Formula & Space group & System & Theory & Volume [Å³ per atom] & expt. \\
\hline
rock-salt CaSe & Fm-3m & +1.5% uniaxial strain along [110] & DFT-PBE & 26.7 & - \\
rhombohedral gallium fluoride & - & - & SevenNet-l3i5 (machine-learned potential) & 12.5 & volume 11.77 Å³/atom (293 K, diffraction) \\
Mg14SiSb & Amm2 & - & SevenNet-l3i5 (machine-learned potential) & 22.5 & - \\
KLiMn$_3$O$_6$ & C2, monoclinic & pressurized to 8 GPa & SevenNet-0 (machine-learned potential) & 11.4 & - \\
ZrTi$_2$N$_3$ & P$\bar{3}$m1, trigonal & - & SCAN & 10.3 & - \\
BST50 & Cm, monoclinic & uniaxial [100] strain of -0.5% & DFT-PBEsol & 12.3 & - \\
paraelectric antimony sulfoiodide & Pnma, orthorhombic & uniaxial [010] strain of -1.2% & SevenNet-l3i5+D3(BJ) (machine-learned potential) & 28.8 & unstrained SbSI (Pnma): volume 29.73 Å³/atom (diffraction) \\
Sb$_2$WS$_6$ & Aea2, orthorhombic & - & PET-OMAD-S (machine-learned potential) & 22.9 & - \\
AuFeHf$_2$F$_{11}$ & C2/m, monoclinic & - & PBE+U & 15.5 & - \\
cubic lead titanate & Pm$\bar{3}$m, cubic & - & RPBE & 12.8 & PbTiO3 (P4mm): volume 12.67 Å³/atom (158 K, diffraction) \\
Mn$_2$FeO$_3$ & P2/m, monoclinic & (001)-plane biaxial strain: -1.5% & DFT-PBE & 10.4 & - \\
Ba$_2$ScNbO$_6$ & P4/mmm, tetragonal & - & DFT (r2SCAN) & 14.1 & - \\